First-principles data

PBEsol predicts that BiEu2Sb2 [Immm, #71] has a lattice parameter a of 4.404 Å, a length of lattice vector b of 7.678 Å, a c-axis lattice parameter of 8.780 Å, a ρ_calc of 8.462 g/cm3, an average nearest-neighbour interatomic distance of 3.183 Å and a shortest Eu–neighbor distance in the first coordination shell of 3.293 Å.

mBEEF predicts that Hg2Ge2PAs3 [C2, #5] (ordered C2 structure with 42% unlike-atom pairs) (remark: doubtful: it includes the strain energy of another functional's geometry) has an enthalpy of formation of -0.01 eV per atom.

r²SCAN predicts that Hf6AlGaN2 [Amm2] (-0.8% uniaxial strain along [001]) has a lattice parameter a of 8.771 Å, a length of lattice vector b of 3.324 Å, a c-axis lattice parameter of 11.20 Å, a ρ_calc of 12.17 g/cm3, an average nearest-neighbour interatomic distance of 2.349 Å and a shortest Hf–neighbor distance in the first coordination shell of 2.231 Å.

r²SCAN predicts that NiAg [Pmma] has an average DOS within approximately ±0.2 eV of the Fermi level of 0.947 states/eV per atom, a spin polarization around the Fermi energy of -66.77 % and a largest on-site spin moment of 0.551 Bohr magnetons.

sX-LDA gives Na3SiTe3 [C2/m, #12] a calculated bandgap of 1.84 eV.

CHGNet 0.3.0 (machine-learned potential) gives ZnPt4O8 [R-3m, #166] a lowest Γ-point phonon frequency excluding acoustic modes (imaginary reported as negative) of -355.2 cm^-1.

PBEsol predicts that PbSnBe2As4 [I-4, #82] has a mean atomic volume of 22.5 A^3/atom.

vdW-DF3-opt2 gives PbAg2BeS4 [I-42m, #121] an enthalpy of formation of -0.40 eV per atom.

PBEsol gives Ti2Sr2Sb2OF2 [I4/mmm, #139] ((001) in-plane biaxial strain of +1.5%) a mean atomic volume of 19.3 A^3/atom.

SG4 predicts that TaIr3Al2 [P4/mmm] has an enthalpy of formation of -0.86 eV per atom.

GLLB-SC predicts that CaZrSe3 (calcium zirconium selenide) [Pnma, #62] has a directionally averaged hole effective mass (harmonic mean) of 0.599 m_e.

In the lab, unstrained AgInS2 (I-42d) shows a volume of 24.16 Å³/atom (diffraction). CHGNet 0.3.0 (machine-learned potential) predicts that chalcopyrite AgInS2 [I-42d] (-1% uniaxial strain along [110]) has a mean atomic volume of 25.2 A^3/atom.

BEEF-vdW predicts that SrCa3Cu4 [P3m1] (-2% uniaxial strain along [1-100]) has an average DOS within approximately ±0.2 eV of the Fermi level of 0.565 states/eV per atom.

Experiment gives unstrained Cs2AgBiCl6 (cubic double perovskite, Fm-3m) a band gap of 2.77 eV (powder, optical absorption). DSH predicts that Cs2AgBiCl6 double perovskite [Fm-3m] (-2.25% biaxial strain in the (001) plane) has a calculated bandgap of 3.85 eV.

PBEsol+DMFT predicts that NiZnO2 [Pmmm, #47] has a calculated bandgap of 3.40 eV.

PBEsol gives GePbC [Ima2, #46] (at 9 gigapascals) a mean atomic volume of 17.4 A^3/atom.

r²SCAN gives Ag7Si2 [P-3m1, #164] an enthalpy of formation of 0.21 eV per atom.

r²SCAN+rVV10 predicts that InCr2VB4 [Pmmm, #47] has an enthalpy of formation of -0.37 eV per atom.

r²SCAN+rVV10 predicts that Zr2WReS8 [Pmm2] has an average DOS within approximately ±0.4 eV of the Fermi level of 0.360 states/eV per atom.

PBEsol gives ZnCd3STeSe2 [Amm2, #38] a shear modulus (VRH average) of 16.30 GPa, a Hill Young's modulus EH of 44.18 GPa, a VRH Poisson's ratio of 0.355, a longitudinal acoustic velocity (polycrystalline average) of 3.633 km s⁻¹, a polycrystalline transverse sound velocity of 1.722 km s⁻¹ and a Debye temperature from elastic constants of 191.8 K.

N12 gives Ba2SrAl2SnO9 [P-3m1] an average DOS within approximately ±0.4 eV of the Fermi level of 0.721 states/eV per atom.

LDA gives InCoHf2 [P4/mmm, #123] (ferromagnetic configuration) a net magnetization of 0.14 μ_B/atom.

SevenNet-l3i5 (machine-learned potential) predicts that K2Ru4As3P [Amm2] has a mean atomic volume of 21.7 A^3/atom.

TASK gives Ac2SiI2 [P-3m1] (on the lattice of Ac2SiBr2) a calculated bandgap of 0.90 eV.

PBEsol predicts that perovskite cadmium titanate [Pnma, #62] (remark: doubtful) has an electron effective mass of 0.81 m_e.

rev-vdW-DF2 predicts that Hf3S4Te2 [P3m1, #156] has a mean atomic volume of 24.5 A^3/atom.

HSE06 predicts that Au5GaP [P4/mmm] has an enthalpy of formation of 0.09 eV per atom.

vdW-DF-C09 gives IrSc2Lu4O12 [P1, #1] (remark: doubtful: it includes the strain energy of another functional's geometry) an enthalpy of formation of -3.24 eV per atom.

HSE06 predicts that LuF3 [Pmmn] (on the lattice of LaF3) has a calculated bandgap of 7.92 eV.

Experiment gives unstrained CdSiP2 (I-42d) a = 5.68, c = 10.44 Å. Experiment gives unstrained CdSiP2 (chalcopyrite, I-42d) a density of 4 g/cm³. HSE06 gives CdSiP2 [I-42d] (-0.75% biaxial strain in the (001) plane) a lattice parameter a of 5.651 Å, a c-axis lattice parameter of 10.58 Å, a ρ_calc of 3.981 g/cm3, an average nearest-neighbour interatomic distance of 2.329 Å, a shortest Cd–neighbor distance in the first coordination shell of 2.558 Å and a maximum distance from Cd to its first-shell neighbors of 2.558 Å.

PBEsol gives BaMgYTaO6 [F-43m] a mean atomic volume of 12.6 A^3/atom.

PBEsol predicts that La4BiSbSe2 [P2/m] has an average DOS within approximately ±0.2 eV of the Fermi level of 0.473 states/eV per atom, a shear modulus (VRH average) of 33.98 GPa, a Hill Young's modulus EH of 86.72 GPa, a VRH Poisson's ratio of 0.276, a longitudinal acoustic velocity (polycrystalline average) of 3.949 km s⁻¹ and a polycrystalline transverse sound velocity of 2.196 km s⁻¹.